Computed values

crystal	symmetry	case	theory	remark	result	measured
Mg2ScSn	P4/mmm	pressurized to 6 GPa	PET-OMAD-S (machine-learned potential)	without LO-TO splitting	ω_max(Γ) 303 cm^-1	-
LaScCu2O2Te2	P4mm	-	PBEsol	-	lowest zone-center optical phonon frequency (negative if imaginary) 42.63 cm^-1	-
WC-type ZrS	P-6m2	-1% biaxial strain in the (10-10) plane	rMS-RPBEl	-	V/N 17.7 Å3/atom	unstrained ZrS (P4/nmm): volume 19.88 Å³/atom (diffraction)
HfSnO4	Cmmm	-0.75% (100) biaxial strain	HSE06+BSE	-	refractive index n at 589 nm with electron-hole interaction 2.073	-